{"compound": "CrNiAs", "space_group": "P-62m", "system": "-3.6% biaxial strain in the (0001) plane", "method": "LAK", "net magnetic moment μ [μB per atom]": 1.0, "measured": "unstrained CrNiAs (P-62m): saturation moment per atom 0.3713 μB (powder, 4.2 K, SQUID magnetometry)"}
{"compound": "ordered Sr₀.₅Ca₀.₅CrF₅", "space_group": "I4/mmm", "method": "PBE+U", "net magnetic moment μ [μB per atom]": 0.4}
{"compound": "CrNbF₆", "space_group": "I4/mmm", "method": "r²SCAN", "net magnetic moment μ [μB per atom]": 0.4}
{"compound": "MnCoNi6", "space_group": "P4/mmm", "system": "-2% uniaxial strain along [110]", "method": "GGA-PBEsol", "net magnetic moment μ [μB per atom]": 1.1}